First-principles data

Formula, Space group, System, Method, Remark, Result, measured
AsGe6Sn, P-3m1, -, r2SCAN+rVV10, -, Wulff-averaged surface energy 0.54 J/m^2; Wulff area ratio A_{hkl}/A_total for the dominant form 64 %; flatness of the equilibrium crystal shape 3.38; degree of elongation of the equilibrium particle shape 1; Wulff crystal sphericity 0.71; energy of formation of a 5 nm nanocrystal 0.134 eV/atom, -
B4Hf2N3Sc3, P63mc, (10-18) slab, GGA-PBEsol, -, specific surface energy 2.76 J/m^2, -
C3NbSnYZr2, P63mc, -, r²SCAN, -, formation energy -0.81 eV/atom, -
MgRhSn2, Pnma, (201) surface, r²SCAN, -, E_vac − EF 3.92 eV, -
CuPt7Y6, R-3, (41-50) slab, r²SCAN, -, specific surface energy 1.28 J/m^2, -
CaNiAs, Pnma, -, r²SCAN, -, theoretical E_gap 0.00 eV, -
As4Ba2La5S3, I4/mmm, compare: mixture, LDA against the same mixture relaxed again, -, ΔE_LDA vs. competing-phase mixture 34 meV per atom, -
AlF3, Pm-3m, -, r²SCAN, -, theoretical direct gap Eg^dir 9.52 eV, AlF3 (R-3c): band gap 11.0 eV (approximate value)
CsGa2S4Tl, C2/c, -, r²SCAN, -, formation energy -1.02 eV/atom, -
Br2Cl14CsMg5Rb5, Cmc21, -, r2SCAN+rVV10, -, cell volume per atom 27.4 Å³/atom, -
Al6Ru5Zn, Immm, -, r²SCAN, -, B0 197 GPa, -
Hf2Ru5OsAl4, P-3m1, -, r²SCAN, -, shear modulus G 93 GPa; elastic modulus 245 GPa, -
CoIr3, Pm-3m, -, r²SCAN, -, B0 318 GPa, -
Ge2MnO6, P42/mnm, -, r²SCAN, -, cell volume per atom 9.3 Å³/atom, -
AlI3In, P21/c, -, r²SCAN, -, shear modulus G 4 GPa; elastic modulus 10 GPa, -
BaPd, Cmcm, interstitial H (H_i), r²SCAN, in a cell of 8 atoms, interstitial hydrogen binding energy 0.37 eV; V(host + one H atom) − V(host) 8.6 Å³, -
NNi2W3, P4132, "(100) slab, nonmagnetic calculation", r²SCAN, -, E_vac − EF 4.47 eV, -
AlCu3Hf5Ir2Sn4, C2, -, r²SCAN, -, shear modulus G 73 GPa; elastic modulus 186 GPa, -
SrAgGa6, P4/mmm, (100) surface, r²SCAN, -, specific surface energy 0.76 J/m^2, -
Cu2NaO4Rb, Pnma, -, r²SCAN, -, crystallographic density Dx 3.84 g/cm^3; E_compound − E_competing phases 38 meV per atom; atomisation energy per atom 3.73 eV/atom, -
Gd2Mn2O7, Ima2, (010) slab, r²SCAN, -, specific surface energy 1.10 J/m^2, -
Ni5AlGe3, P63/mcm, "(10-10) surface, no spin", r²SCAN, -, specific surface energy 0.95 J/m^2, -
Fe2O12S3, R-3, -, r²SCAN, -, cell volume per atom 12.9 Å³/atom, volume 12.77 Å³/atom (diffraction)
I2IrLa2, R-3m, -, r²SCAN, the magnetic order is undecided, net magnetic moment μ 0.17 μB/atom, -